Calculated properties

We ran HSE06 hybrid DFT on the (110) Cd2ZnSSe2 surface in Cmc2_1, no. 36 (film 6.2 angstroms in thickness) and found that its computed smallest direct gap is 2.582 eV.
When Sc2MoGa5 in I4mm, no. 107 is calculated with DFT (PBEsol), the elastic constant C33 is 191.0 GPa, the elastic constant C44 is 55.45 GPa, the Poisson's ratio (Hill average) is 0.326, the longitudinal speed of sound in a polycrystal is 5.015 km/s, the transverse speed of sound in a polycrystal is 2.546 km/s and the elastic Debye temperature is 335.4 K.
When a neutral N vacancy (V_N) (site 2 of 2) in Zr3Mo3N4 in R32, no. 155 (periodic cell with 40 atoms) is calculated with MS-PBEl, the density of states within about 0.4 eV of the Fermi level is 0.487 states/eV per atom.
We ran DFT-LDA on ReSeTe in F-43m, no. 216 (remark: doubtful: the gap is so narrow that the bands may be crossed or inverted) and found that its computed smallest direct gap is 0.660 eV.
When Ag substituting for Sn in α-SnSe in Pnma (1 in 16) is calculated with HSE06 hybrid DFT, the computed widest gap near the Fermi level is 0.901 eV and the computed gap between filled and empty levels is 0.000 eV. In experiments on undoped SnSe (orthorhombic Pnma layered), the band gap is 0.86 eV (300 K, earlier reports).
We ran HSE06 hybrid DFT on PdNi3 in C2/m, no. 12 (remark: doubtful: the cells may be in different spin or electronic states, so their differences needn't come from the stated change) and found that its density of states within about 0.2 eV of the Fermi level is 0.254 states/eV per atom, its spin polarisation near the Fermi level is -10.29 % and its largest spin moment on one atom is 1.097 μB.
When Co6NiCu3 in P3m1, no. 156 is calculated with vdW-DF, the density of states within about 0.4 eV of the Fermi level is 0.936 states/eV per atom, the spin polarisation near the Fermi level is -55.38 % and the largest spin moment on one atom is 1.579 μB.
We ran PBEsol+D3(BJ) on Hg incorporated on the Cu sublattice (Hg_Cu) in CuIn3As2Te2 in P-4m2, no. 115 (1 out of 4) (remark: doubtful: it includes the strain energy of another functional's geometry) and found that its substitution energy is 0.22 eV.